Ba4Te3Se [Pm-3m], on the lattice of Ba4PoTe3; HSE12; calculated minimum vertical band gap: 2.761 eV
CuAu-ordered Ga₀.₅Al₀.₅As [P4̄m2]; HSE; calculated minimum vertical band gap: 1.954 eV
Rb₂CaCd₂Te₄ [C2/m], fixed Cs₂CaCd₂Te₄ cell; GW (G0W0 from r2SCAN); calculated minimum vertical band gap: 2.650 eV
NaAg₂InCl₆ [R3]; HISS; calculated minimum vertical band gap: 4.127 eV
calcium indate [Fd3̄m]; HSE; calculated minimum vertical band gap: 3.563 eV; vs measured: CaIn2O4 (Pnma): band gap 3.2 eV (powder, approximate, RuO2-loaded photocatalyst)
ordered Sn₀.₁₂₅Ge₀.₂₅Si₀.₆₂₅ [Pmm2]; OFR2; calculated minimum vertical band gap: 0.485 eV
ordered In₀.₂₅Al₀.₇₅N [P3m1], under biaxial strain of +0.8% in the (0001) plane; HSEsol; calculated minimum vertical band gap: 2.584 eV
ordered Hf₀.₅Zr₀.₅S₂ [C2/c]; DD-RSH-CAM; calculated minimum vertical band gap: 2.060 eV
InAl₄P₃As₂ [Imm2], under biaxial strain of -1.2% in the (001) plane; DD-r2SCANH; calculated minimum vertical band gap: 2.608 eV
CsScC₂S₆ [R3̄], fixed CsAlC₂S₆ cell; HSE12s; calculated minimum vertical band gap: 2.226 eV
magnesium metavanadate [C2/m], under biaxial strain of -0.8% in the (001) plane; MS-PBEl (remark: doubtful: this method may have relaxed the cell to another structure than the given one); calculated minimum vertical band gap: 3.118 eV
ordered In₀.₆₂₅Al₀.₃₇₅N [Cm]; BEEF-vdW; calculated minimum vertical band gap: 0.464 eV
AgGaSe2 [P42/m]; HSE; calculated minimum vertical band gap: 3.512 eV; vs measured: AgGaSe2 (chalcopyrite, I-42d): band gap 1.8 eV (298 K, direct)
cubic zinc telluride, +2.4% axial strain in the [110] direction; HSE; calculated minimum vertical band gap: 2.113 eV; vs measured: unstrained ZnTe (F-43m): band gap 2.26 eV
InAlPAs [Pmm2], -1.5% axial strain in the [001] direction; GGA-PBEsol; calculated minimum vertical band gap: 0.881 eV
ordered In₀.₇₅Al₀.₂₅P [R3m]; HSE; calculated minimum vertical band gap: 1.833 eV; vs measured: In0.75Al0.25P (alloy, P63mc): band gap 2.05 eV (nanostructure, 300 K, cathodoluminescence)
wurtzite beryllium sulphide [P6₃mc], under biaxial strain of -1.5% in the (112̄0) plane; HSE; calculated minimum vertical band gap: 6.133 eV
BaWN₃ [C2/m]; HISS; calculated minimum vertical band gap: 2.534 eV
La₄S₂TeSeH₄ [C2/m], under biaxial strain of +0.8% in the (001) plane; HSE; calculated minimum vertical band gap: 2.897 eV
ordered Sn₀.₅Ge₀.₅Se₂ [C2/m]; r2SCAN+D3(BJ); calculated minimum vertical band gap: 0.691 eV
RuAl₂ [Fddd], +1% biaxial strain in (100), no Poisson relaxation; HSE; calculated minimum vertical band gap: 1.694 eV; total energy per atom referenced to zero strain: 3.906 meV per atom; half-trace of the in-plane stress tensor (compression negative): 4.484 GPa
lithium orthoniobate [I4/mmm]; GW (G0W0 from PBEsol); calculated minimum vertical band gap: 2.860 eV
chalcopyrite ZnSnAs2 [I-42d]; PBEsol+U (remark: doubtful: the gap is so narrow that the bands may be crossed or inverted); calculated minimum vertical band gap: 0.106 eV; vs measured: band gap 0.67 eV
Cu₂ZnSnS₃Se [P1], +2% axial strain along [010] at fixed cross-section; GW (G0W0 from HSE06); calculated minimum vertical band gap: 0.966 eV
LiInF₄ [Cmmm]; DFT-LDA; calculated minimum vertical band gap: 4.349 eV
yttrium pyrogermanate [C2/m], +2% biaxial strain in (001), no Poisson relaxation; HSE; calculated minimum vertical band gap: 5.704 eV; total energy per atom referenced to zero strain: 10.45 meV per atom; half-trace of the in-plane stress tensor (compression negative): 5.718 GPa
Ba₂AuO₂F [R3̄m]; PBEsol+D3; calculated minimum vertical band gap: 2.454 eV
Mg₂HgZnTe₄ [P4̄m2]; DD-RSH-CAM; calculated minimum vertical band gap: 2.132 eV
wurtzite SiGe [P63mc], -2.4% biaxial strain in the (0001) plane; M08-HX; calculated minimum vertical band gap: 3.869 eV
AgGaSe₂O₈ [C2/m], fixed AgAlSe₂O₈ cell; HSE; calculated minimum vertical band gap: 3.414 eV
InScB₂Sb₄ [I4̄2m]; HSE (remark: doubtful); calculated minimum vertical band gap: 0.279 eV
potassium fluoroselenite [P2₁/m], +1.6% axial strain in the [100] direction; OFR2; calculated minimum vertical band gap: 3.246 eV